Calculated properties

When C2HfSi in P63mc, hexagonal is calculated with PBE, the bulk modulus B0 is 163 GPa. When ordered In0.5Al0.5Bi in P-4m2, tetragonal (+2.4% biaxial strain in the (001) plane, other dimensions held) is calculated with PET-MAD-S 1.6 (machine-learned potential), the energy relative to the unstrained structure is 10.95 meV/atom and the average in-plane stress (σxx + σyy)/2 (tensile > 0) is 1.949 GPa. In the lab, CuGaO2 (Pna21) shows a band gap of 1.47 eV (powder, diffuse reflectance absorption edge). We ran HSE06 on α-copper gallium oxide and found that its computed lowest direct bandgap is 3.826 eV. As measured, SrSnO3 (Pnma) has an optical gap of 3.88 eV (298 K, direct allowed, undoped sample, UV-visible absorption). When cubic SrSnO3 in Pm-3m is calculated with r2SCAN0, the computed electronic band gap is 4.39 eV.